{"formula": "In4Ti3Br12", "sg": "#8", "xc": "r2SCAN+U+rVV10", "Ti–Br nearest-neighbor distance [Å]": 2.54, "In–Br nearest-neighbor distance [Å]": 3.08}
{"formula": "Cs2Pd3Se4", "sg": "#69", "xc": "r2SCAN+rVV10", "highest phonon frequency ω_max [cm-1]": 251, "average phonon wavenumber [cm-1]": 128, "Debye temperature θ_D from the average phonon frequency [K]": 246, "largest frequency gap in the phonon band structure [cm-1]": 19, "ZPVE [meV/atom]": 23.8, "constant-volume specific heat capacity at 298 K [kJ/(kg K)]": 0.239}
{"formula": "tin disulfide", "sg": "#166", "xc": "r2SCAN+rVV10 and r2SCAN", "strongest infrared line wavenumber [cm-1]": 208, "intensity of the strongest infrared line [km/mol]": 1091, "combined IR intensity of all vibrational modes [km/mol]": 1191, "highest LO frequency of the IR-active modes [cm-1]": 361}
{"formula": "scheelite samarium vanadate", "xc": "r2SCAN meta-GGA", "highest phonon frequency ω_max [cm-1]": 920, "highest LO phonon frequency at Γ [cm-1]": 920, "average phonon wavenumber [cm-1]": 381, "Debye temperature θ_D from the average phonon frequency [K]": 731, "largest frequency gap in the phonon band structure [cm-1]": 248, "ZPVE [meV/atom]": 70.9}
{"formula": "MgCrF4", "sg": "C2/c", "case": "at 300 K", "xc": "r2SCAN+U", "cutoff frequency for 50% of the phonon heat transport in 100 nm grains [cm-1]": 89, "cutoff frequency for 90% of the phonon heat transport in 100 nm grains [cm-1]": 320}
{"formula": "ErNiGa4", "sg": "Cmcm", "xc": "r2SCAN meta-GGA", "temperature coefficient of resistance (TCR) at 300 K [% per K]": 0.35, "specific electrical resistance at 77 K [uOhm cm]": 4.0, "electrical resistivity ρ at 300 K of a 8 nm wire oriented along the most favourable of the three axes [uOhm cm]": 29, "current-weighted carrier mean free path ℓ (300 K) [nm]": 7.9, "Drude scattering time τ at 300 K [fs]": 9.5, "electronic thermal conductivity from the Wiedemann–Franz law at 300 K [W/(m·K)]": 34}
{"formula": "silver orthoborate", "sg": "#167", "case": "holes", "xc": "HSE06 + spin-orbit coupling", "S (600 K, doping 1e+18 cm⁻³) [μV/K]": 771, "S (600 K, doping 1e+19 cm⁻³) [μV/K]": 572, "S (600 K, doping 1e+20 cm⁻³) [μV/K]": 374, "S (600 K, doping 1e+21 cm⁻³) [μV/K]": 175}
{"formula": "K4CuV5O15Cl", "sg": "#75", "xc": "r2SCAN and HSE06", "highest longitudinal piezoelectric constant e [C/m2]": 0.38, "maximum longitudinal piezoelectric strain coefficient [pC/N]": 12.8, "maximum piezoelectric strain constant in shear [pC/N]": 10.2, "magnitude of d_h [pC/N]": 10.5, "maximum longitudinal piezoelectric voltage coefficient [mV m/N]": 206, "max. thickness-mode k² [%]": 7.1}
{"formula": "digallium pentatelluride", "sg": "#36", "xc": "r2SCAN+rVV10", "constant-volume specific heat capacity at 298 K [kJ/(kg K)]": 0.217}
{"formula": "Y2Ni2O7", "sg": "#227", "xc": "r2SCAN+U", "average energy of the polar longitudinal-optic modes [meV]": 49}
{"formula": "stannite copper cadmium tin selenide", "xc": "r2SCAN + spin-orbit coupling", "remark": "The undoped crystal's own electrons and holes change the coefficient by 10 μV/K or more up to 10¹⁹ per cm³ at 300 K, up to 10²⁰ at 600 K and up to 10²⁰ at 900 K, and the second set's often at heavier doping and lower temperature too. Those values, of which some even have their sign reversed, hang on the gap, and on giving electrons and holes the same relaxation time. r2SCAN can close a real gap", "σ_aa/τ at zero doping and T = 300 K [×10¹⁸ per Ω m s]": 0.55, "σ_aa/τ at zero doping and T = 600 K [×10¹⁸ per Ω m s]": 1.6, "σ_aa/τ at zero doping and T = 900 K [×10¹⁸ per Ω m s]": 3.1, "intrinsic σ/τ along c at 300 K [×10¹⁸ per Ω m s]": 0.69, "intrinsic σ/τ along c at 600 K [×10¹⁸ per Ω m s]": 1.9, "intrinsic σ/τ along c at 900 K [×10¹⁸ per Ω m s]": 3.6}
{"formula": "BiNiO3", "sg": "R3", "xc": "r2SCAN+U", "F_vib(50 K) [meV/atom]": 55, "F_vib(100 K) [meV/atom]": 53, "F_vib(200 K) [meV/atom]": 42, "F_vib(298 K) [meV/atom]": 23, "F_vib(600 K) [meV/atom]": -74, "F_vib(1000 K) [meV/atom]": -259}
{"formula": "InAlS2", "sg": "#15", "case": "electrons", "xc": "HSE06 + spin-orbit coupling", "S (300 K, doping 1e+18 cm⁻³) [μV/K]": -330, "S (300 K, doping 1e+19 cm⁻³) [μV/K]": -150, "S (300 K, doping 1e+20 cm⁻³) [μV/K]": -44}
{"formula": "C8H10Br2MnN4O2", "sg": "#15", "xc": "r2SCAN+rVV10", "F_vib(50 K) [meV/atom]": 189, "F_vib(100 K) [meV/atom]": 187, "F_vib(200 K) [meV/atom]": 179, "F_vib(298 K) [meV/atom]": 167, "F_vib(600 K) [meV/atom]": 106, "F_vib(1000 K) [meV/atom]": -14}
{"formula": "TlCdCl3", "sg": "Pnma", "xc": "r2SCAN+rVV10", "ΔH_f [eV/atom]": -1.38}
{"formula": "Co4Ga3Al", "sg": "#123", "xc": "r2SCAN meta-GGA", "Co-projected mean phonon frequency [cm-1]": 206, "Ga-projected mean phonon frequency [cm-1]": 195, "Al-projected mean phonon frequency [cm-1]": 323}
{"formula": "Pt2SnSi2", "sg": "#194", "xc": "r2SCAN meta-GGA", "ρ(300 K) [uOhm cm]": 12.0}
{"formula": "lithium tetrachlorozincate", "sg": "#227", "xc": "r2SCAN meta-GGA", "volume [Å³ per atom]": 19.6, "experiment": "volume 19.77 Å³/atom (diffraction)"}
{"formula": "HfZrRh2Sb2", "sg": "R3m", "case": "at 600 K", "xc": "r2SCAN meta-GGA", "cutoff frequency for 50% of the phonon heat transport in 100 nm grains [cm-1]": 86, "cutoff frequency for 90% of the phonon heat transport in 100 nm grains [cm-1]": 146}
{"formula": "Cr2VS4", "sg": "#8", "xc": "r2SCAN and HSE06", "C11 [GPa]": 142, "C12 [GPa]": 44.4, "C13 [GPa]": 41.3, "C22 [GPa]": 154, "C23 [GPa]": 56.0, "C33 [GPa]": 161}
{"formula": "barringerite (diiron phosphide)", "xc": "r2SCAN meta-GGA", "average on-site harmonic force constant for iron [N/m]": 179, "average on-site harmonic force constant for phosphorus [N/m]": 212}
{"formula": "YMoN3", "sg": "#26", "xc": "r2SCAN meta-GGA", "constant-volume specific heat capacity at 298 K [kJ/(kg K)]": 0.405}
{"formula": "antimony trisulfide", "sg": "#2", "xc": "r2SCAN+rVV10", "ΔH_f [eV/atom]": -0.28, "experiment": "Sb2S3 (Pnma): formation enthalpy -35.7 kcal/mol, or -0.31 eV/atom (291 K)"}
{"formula": "Sm3SbO3", "sg": "#12", "case": "at a temperature of 300 K", "xc": "r2SCAN meta-GGA", "κ_L along a [W/(m·K)]": 2.3, "phonon thermal conductivity along b [W/(m·K)]": 3.8, "c-axis lattice thermal conductivity [W/(m·K)]": 2.0}
{"formula": "In4As3P", "sg": "#215", "xc": "r2SCAN meta-GGA", "Fröhlich polaron binding energy E_p (hole) [meV]": 7, "binding energy E_b of the Frohlich electron polaron [meV]": 2}
{"formula": "SnGe2As3", "sg": "#12", "xc": "r2SCAN+rVV10", "root-mean-square displacement of Sn along one axis at 0 K [Å]": 0.040, "root-mean-square displacement of Ge along one axis at 0 K [Å]": 0.043, "root-mean-square displacement of As along one axis at 0 K [Å]": 0.044}
{"formula": "silicon oxide phosphate", "sg": "#148", "case": "at a temperature of 600 K", "xc": "r2SCAN meta-GGA", "50% thermal conductivity accumulation frequency [cm-1]": 71, "90% thermal conductivity accumulation frequency [cm-1]": 327}
{"formula": "Ga3AlSb4", "sg": "#215", "case": "electrons", "xc": "HSE06 + spin-orbit coupling", "S (300 K, doping 1e+18 cm⁻³) [μV/K]": -376, "S (300 K, doping 1e+19 cm⁻³) [μV/K]": -190, "S (300 K, doping 1e+20 cm⁻³) [μV/K]": -63, "S (300 K, doping 1e+21 cm⁻³) [μV/K]": -33}
{"formula": "SrGe4O9", "sg": "#150", "case": "Ge 3d5/2 core level", "xc": "HSE06 hybrid DFT", "electron binding energy with the valence band edge E_v taken as zero [eV]": 28.18}
{"formula": "Ca4N2S", "sg": "#63", "xc": "r2SCAN meta-GGA", "F_vib(50 K) [meV/atom]": 46, "F_vib(100 K) [meV/atom]": 44, "F_vib(200 K) [meV/atom]": 32, "F_vib(298 K) [meV/atom]": 11, "F_vib(600 K) [meV/atom]": -94, "F_vib(1000 K) [meV/atom]": -292}
{"formula": "NaPd3Si2", "sg": "#44", "case": "electrons", "xc": "r2SCAN + spin-orbit coupling", "remark": "The undoped crystal's own electrons and holes change the coefficient by 10 μV/K or more up to 10²¹ per cm³ at 300 K, up to 10²¹ at 600 K and up to 10²¹ at 900 K, and the second set's often at heavier doping and lower temperature too. Those values hang on the overlap, and on giving electrons and holes the same relaxation time. HSE06 gives these bands no gap", "S (600 K, doping 1e+18 cm⁻³) [μV/K]": -14, "S (600 K, doping 1e+19 cm⁻³) [μV/K]": -14, "S (600 K, doping 1e+20 cm⁻³) [μV/K]": -14, "S (600 K, doping 1e+21 cm⁻³) [μV/K]": -11}
{"formula": "Gd3FeO6", "sg": "#36", "xc": "r2SCAN+U", "highest phonon frequency ω_max [cm-1]": 664, "highest LO phonon frequency at Γ [cm-1]": 658, "average phonon wavenumber [cm-1]": 310, "Debye temperature θ_D from the average phonon frequency [K]": 594, "largest frequency gap in the phonon band structure [cm-1]": 19, "ZPVE [meV/atom]": 57.6}